Computed values

Ag2In3 (space group C2/m), at 1 GPa | PBEsol (remark: doubtful: the k-mesh, or the interpolation on it, may be too coarse) | unit-cell parameter a: 5.703 Å | unit-cell parameter b: 3.196 Å | unit cell dimension c: 11.55 Å | mean NN distance: 2.884 Å | shortest In nearest-neighbour distance: 2.884 Å | longest In–X distance (X = first-shell neighbor): 3.269 Å
cubic cesium lead trichloride | vdW-DF-cx | electron effective mass: 0.26 m₀
monoclinic WMo<sub>3</sub>S<sub>3</sub>Te<sub>5</sub> (space group Pm), (001) in-plane biaxial strain of -1.6% | rev-vdW-DF2 | calculated E<sub>g</sub>: 0.73 eV
FeNi (space group Pm-3m) | r²SCAN | net magnetization: 1.92 μB/atom [experiment: Fe0.5Ni0.5 (alloy, Fm-3m): saturation moment per atom = 1.56 μB (single crystal, 300 K, disordered, volume magnetization)]
cubic LaCd (space group Pm-3m), in the unit cell of LaZn | vdW-DF | D(E) averaged from about 0.2 eV below to about 0.2 eV above E<sub>F</sub>: 1.186 states/eV per atom | average electron speed at the Fermi level: 3.805 10⁵ m/s
trigonal MnCoNi (space group P3m1), (0001) biaxial strain, ε<sub>∥</sub> = +3%, ε<sub>⊥</sub> = 0 | LDA (remark: doubtful) | net magnetization: 0.00 μB/atom
rhombohedral SnSi<sub>6</sub>Ge<sub>7</sub> (space group R3m), ε_[0001] = -1%, uniaxial | PET-MAD-S 1.6 (machine-learned potential) | strain energy E<sub>s</sub>: 0.974 meV atom⁻¹ | σ<sub>uniaxial</sub> (tensile > 0): -1.369 GPa
Na<sub>2</sub>H<sub>6</sub>SnO<sub>6</sub>, free-standing 2D crystal | PBEsol | ionization energy: 5.99 eV
cubic elemental silver (space group Im-3m) | WC (remark: doubtful) | D(E) averaged from about 0.2 eV below to about 0.2 eV above E<sub>F</sub>: 0.283 states/eV per atom
LaTaO4 (space group P-4m2) | PBE | formation enthalpy: -2.88 eV per atom
monoclinic In<sub>4</sub>Ga<sub>2</sub>PAs<sub>5</sub> (space group C2) | PBEsol | unit-cell parameter a: 5.898 Å | unit-cell parameter b: 17.82 Å | unit cell dimension c: 5.899 Å | crystal density: 5.380 g/cc | mean NN distance: 2.522 Å | conventional unit-cell parameter β: 90.16 degrees
hexagonal zinc tin nitride (space group P-6m2) | LDA (VWN) | D(E) averaged from about 0.2 eV below to about 0.2 eV above E<sub>F</sub>: 0.268 states/eV per atom
trigonal Ga<sub>4</sub>TeSe<sub>2</sub>S (space group P3m1), (0001) in-plane biaxial strain of +1.5% | HSE06 | calculated E<sub>g</sub>: 1.08 eV
tetragonal GaAl<sub>4</sub>P<sub>5</sub> (space group I-4m2), (001) in-plane biaxial strain of -1% | PET-MAD-S 1.6 (machine-learned potential) | atomic volume: 20.3 Å^3/atom
SnSb<sub>2</sub>Te<sub>4</sub>, free-standing 2D crystal | PET-OMat-S (machine-learned potential) (remark: without LO-TO splitting) | ω<sub>max</sub>(Γ): 160 cm-1
scheelite-type NaO<sub>4</sub>I (space group I4<sub>1</sub>/a) | GLLB-SC | electron effective mass: 0.81 m₀
orthorhombic SnSiO<sub>4</sub> (space group Cmmm), (001) in-plane biaxial strain of +3% | PBE+D3 | calculated E<sub>g</sub>^dir: 1.221 eV
monoclinic bismuth titanate (space group C2/m), at 8 GPa | PBE | longest O–X distance (X = first-shell neighbor): 2.801 Å | relative volume change: -8.032 %
GeBi2Te4, sheet | LDA | ionization energy: 5.31 eV
rock-salt NaCl (space group Fm-3m) | HSE06@PBE | calculated E<sub>g</sub>: 6.49 eV [experiment: band gap = 8.8 eV (single crystal, approximate, from Wannier-Mott exciton series limit)]
monoclinic Sc<sub>3</sub>Zn<sub>2</sub>InO<sub>8</sub> (space group Cm), (010) in-plane biaxial strain of +0.5% | PBE | atomic volume: 12.9 Å^3/atom
1T-hafnium diselenide (space group P-3m1) | LDA | calculated E<sub>g</sub>^dir: 1.322 eV [experiment: smallest direct gap = 2.02 eV (1T, reflectivity)]
InAlO3 (space group R3) | PBE (remark: doubtful: it includes the strain energy of another functional's geometry) | formation enthalpy: -2.11 eV per atom
cubic silver metaphosphate (space group Fd-3m) | PBE | Poisson's ratio ν<sub>H</sub> in the Hill approximation: 0.316 | polycrystalline longitudinal sound velocity: 7.058 km/s | v<sub>t</sub> (polycrystal): 3.658 km/s | Debye temperature (elastic): 565.4 K